elpasolite Rb2NaYF6 | r2SCAN+rVV10 | volume per atom: 16.8 Å^3/atom; vs experiment: volume = 17.59 Å³/atom (diffraction)
NaZn2AlSe4 (R-3m) | r2SCAN+rVV10 | volume per atom: 21.6 Å^3/atom
Mn2WO6 (P-31c) | r2SCAN+rVV10 | volume per atom: 10.6 Å^3/atom
Cs2EuF6 (I4/mmm) | r²SCAN | volume per atom: 22.4 Å^3/atom
Na2CaMgF6 (R3) | r2SCAN0 | volume per atom: 12.9 Å^3/atom
ZrB6 (Pm-3m) | r²SCAN | volume per atom: 9.6 Å^3/atom
ZnPt2RhO6 (Cmmm) | r²SCAN | volume per atom: 11.1 Å^3/atom
NaTlFe2O6 (P21/m) | r2SCAN+U | volume per atom: 10.6 Å^3/atom
BaCaMgAs2 (Cmc21) | r2SCAN+rVV10 | volume per atom: 27.9 Å^3/atom
Li2MnI6 (R-3) | r2SCAN+rVV10 | volume per atom: 31.6 Å^3/atom
CsCoF6 (C2/m) | r2SCAN+U | volume per atom: 17.2 Å^3/atom
Na5VO4F2 (P21) | r²SCAN | volume per atom: 14.4 Å^3/atom
NbMo2Co2B5 (Cmcm) | r²SCAN | volume per atom: 9.4 Å^3/atom
barium calcium carbonate (R-3m) | HSE06 | volume per atom: 14.2 Å^3/atom; vs experiment: BaCa(CO3)2 (P21): volume = 13.45 Å³/atom (diffraction)
GeNBr (Pca21) | r2SCAN+D4 | volume per atom: 21.2 Å^3/atom
cadmium metaniobate (C2/m) | r2SCAN+rVV10 | volume per atom: 13.2 Å^3/atom
Heusler Pd2ZrIn | r²SCAN | volume per atom: 17.8 Å^3/atom
La2FeO5 (Cmc21) | r2SCAN+U | volume per atom: 12.7 Å^3/atom
Mn3Cu3GeAs2 (P4/nmm) | r²SCAN | volume per atom: 14.8 Å^3/atom
CdGaBO4 (I-4) | r²SCAN | volume per atom: 11.7 Å^3/atom
Li3Hg (Fm-3m) | r²SCAN | volume per atom: 17.2 Å^3/atom; vs experiment: volume = 17.65 Å³/atom (diffraction)
KYMgCl6 (P312) | r2SCANh | volume per atom: 26.8 Å^3/atom
GdMgOsB6 (P2/m) | r²SCAN | volume per atom: 10.2 Å^3/atom
Th2BeSiC (R3m), non-spin-polarized | r²SCAN | volume per atom: 19.2 Å^3/atom